Calculated properties

Q: What does HSE06 hybrid DFT give for Pb₄Se₃Te [Imm2, orthorhombic]?
A: The theoretical band gap is 0.44 eV.

Task: estimate the r2SCAN meta-GGA result for the neutral In_P defect (site 4 of 7) in InGa₆P₇ [R3m, rhombohedral] (42 atoms per supercell) (remark: doubtful: the moment doesn't fit the electron count, so bands are partly filled on this k-mesh).
Answer: net spin moment of the cell 1.556 μB and largest spin moment on one atom 0.178 μB

Task: estimate the r2SCAN+SOC result for the BaCuSi(001) surface [P2₁3, cubic] (6.5 Å thick).
Answer: density of states within about 0.2 eV of the Fermi level 0.521 states/eV per atom

Q: What does HISS+SOC give for the α-thorium chloride(101) surface (11.5 Å thick)?
A: The theoretical band gap is 6.20 eV.

Task: estimate the vdW-DF-cx result for Cd₃HgSe₄ [Pmc2₁, orthorhombic] (remark: doubtful: the gap is so narrow that the bands may be crossed or inverted).
Answer: theoretical smallest direct gap 0.105 eV

Task: estimate the rSCAN result for Rb₂CuAgZn₂S₄ [C2/m, monoclinic] (remark: doubtful: it includes the strain energy of another functional's geometry).
Answer: energy of mixing from RbAgZnS2 and RbCuZnS2 in the Cmme structure -1.075 meV/atom

Q: What does r2SCAN meta-GGA give for LaAgMo2O8 [I-4]?
A: The theoretical band gap is 2.73 eV.

Q: What does r2SCAN meta-GGA give for Sc₄Cu₃Ag₃ [Amm2, orthorhombic]?
A: The bulk modulus is 98 GPa.

Q: What does DFT (PBEsol) give for a neutral Al-on-Ga antisite (site 2 of 2) in GaAlP2 [Pmm2] (48-atom cell, from the pure elements)?
A: The defect formation energy is -0.32 eV.

Task: estimate the rev-vdW-DF2 result for the Ga_As defect (6-fold site) in α-diarsenic tritelluride (sublattice concentration 1/12).
Answer: substitution energy -0.32 eV

Q: What does AM05 give for the In_Ni defect in FePt₂Ni [P4/mmm, tetragonal] (sublattice concentration 1/8) (remark: doubtful: it includes the strain energy of another functional's geometry)?
A: The substitution energy is 0.04 eV.

Task: estimate the MS-B86bl result for the neutral V_Ta defect in Ta₂NbO₆ [P4₂/mnm, tetragonal] (36 atoms per supercell).
Answer: density of states within about 0.4 eV of the Fermi level 0.247 states/eV per atom

Q: What does optB88-vdW give for AgSn₂Sb₃ [Cc, monoclinic]?
A: The density of states within about 0.4 eV of the Fermi level is 0.181 states/eV per atom.

Task: estimate the MACE-MPA-0 (machine-learned potential) result for Sc₈ZnCuSe₂S₄ [C2/m, monoclinic].
Answer: bulk modulus 86 GPa

Q: What does HSE06 hybrid DFT give for the Se_As defect (next to 4 Al) in Ga₃Al₂As₃Sb₂ [C2, monoclinic] (sublattice concentration 1/9) (remark: doubtful)?
A: The substitution energy is 0.69 eV.

Task: estimate the PET-MAD-S 1.6+D3(BJ) (machine-learned potential) result for Sr₂CaI₆ [C2/m, monoclinic].
Answer: shear modulus (Hill average) 6.62 GPa, Young's modulus (Hill average) 16.76 GPa and Poisson's ratio (Hill average) 0.265

Q: What does DFT (PBEsol) give for the neutral V_Al defect in LiAlSe₂ (lithium aluminum diselenide) [Pna2₁, orthorhombic] (32-site supercell, all Δμ = 0 relative to the elemental phases)?
A: The defect formation energy is 5.00 eV.

Task: estimate the DFT (PBEsol) result for AgInS2O8 [C2/m].
Answer: shear modulus (Hill average) 19.74 GPa, Young's modulus (Hill average) 50.32 GPa, highest zone-centre vibration of the computed cell 1235 cm⁻¹, Poisson's ratio (Hill average) 0.275, longitudinal speed of sound in a polycrystal 3.897 km/s and transverse speed of sound in a polycrystal 2.172 km/s

Task: estimate the DFT (PBEsol) result for SrCa₃Ag₃Pd [Pmm2, orthorhombic].
Answer: energy of formation -0.34 eV/atom

Task: estimate the optPBE-vdW result for the neutral I_Cu defect in a sheet of CuI (copper monoiodide) (36 atoms per supercell) (remark: doubtful: a label or description may not fit the structure that was computed).
Answer: work function 5.10 eV

Task: estimate the vdW-DF-C09 result for the neutral V_O defect (site 1 of 3) in strontium pyroantimonate weberite (44 atoms per supercell).
Answer: theoretical widest gap near the Fermi level 0.911 eV and theoretical gap between filled and empty levels 0.911 eV
Experimentally, undoped Sr2Sb2O7 (weberite, Imma) has a band gap of 4.0 eV.

Task: estimate the PET-OMat-S (machine-learned potential) result for a neutral V vacancy (site 4 of 7) in V15Co [Cmmm] (32-atom cell, Co-rich).
Answer: defect formation energy 2.59 eV

Task: estimate the r2SCAN meta-GGA result for a neutral Ag vacancy in AgGaBr2I2 [P1] (30-atom cell).
Answer: mean outward shift of the defect site's first shell of neighbours -0.099 Å and largest shift of a host atom 0.332 Å

Q: What does r2SCAN meta-GGA give for the Cd_Zn defect (6-fold site) in ZrNiZn₃ [P1̄, triclinic] (sublattice concentration 1/18)?
A: The lattice constant a is 4.012 Å, the lattice constant b is 6.020 Å, the lattice constant c is 6.427 Å, the mean distance from the doped site to its 6 nearest neighbours is 2.663 Å and the change in volume per atom is 1.651 %.

Q: What does BEEF-vdW give for the neutral Hᵢ defect in NbPt₇ [C2/m, monoclinic] (32 atoms per supercell)?
A: The density of states within about 0.4 eV of the Fermi level is 0.778 states/eV per atom.

Q: What does r2SCAN meta-GGA give for the Mo_Nb defect in Ta₆Nb₂CN₃ [P2/m, monoclinic] (sublattice concentration 1/4)?
A: The substitution energy is 1.05 eV.

Task: estimate the DFT (PBEsol) result for Ta5Sb4 [I4/m].
Answer: volume 20.5 Å³/atom
Experimentally, it has a volume of 20.62 Å³/atom (293 K, diffraction).

Task: estimate the TASK result for FeCo6Ge [P-6m2].
Answer: density of states within about 0.4 eV of the Fermi level 0.913 states/eV per atom, spin polarisation near the Fermi level -73.72 % and largest spin moment on one atom 2.969 μB

Task: estimate the HSE06 hybrid DFT result for the Se_N defect in K₂NiPbN₆O₁₂ [Fm3̄, cubic] (sublattice concentration 1/12).
Answer: lattice constant a 10.80 Å, mean distance from the doped site to its 2 nearest neighbours 1.654 Å and change in volume per atom 3.417 %

Task: estimate the r2SCAN meta-GGA result for the MgY₂Ag(110) surface [P4/mmm, tetragonal] (5.2 Å thick).
Answer: density of states within about 0.2 eV of the Fermi level 1.219 states/eV per atom

Q: What does r2SCAN meta-GGA give for V substituting for Cd (site 3 of 3) in MgCd7Te8 [I-42m] (1 in 14)?
A: The net spin moment of the cell is 3 μB and the largest spin moment on one atom is 2.676 μB.

Q: What does BLYP give for Hf2Ga2Al [Fdd2]?
A: The density of states within about 0.2 eV of the Fermi level is 0.520 states/eV per atom.